Computed values

[PBEsol] AgInPBr (space group I212121, #24), pressure: 2 GPa: volume = 26.3 Å³ per atom
[PBE] Ga2AlAsSb2 (space group Imm2, #44), -3% isotropic strain within the (001) plane: volume = 26.9 Å³ per atom
[PBEsol] YGaN2 (space group P3m1, #156), -2.4% isotropic strain within the (0001) plane: volume = 14.3 Å³ per atom
[revPBE] copper dialuminide (CuAl2) (space group P-3m1, #164): volume = 15.0 Å³ per atom; vs experiment: CuAl2 (I4/mcm): volume 14.96 Å³/atom (diffraction)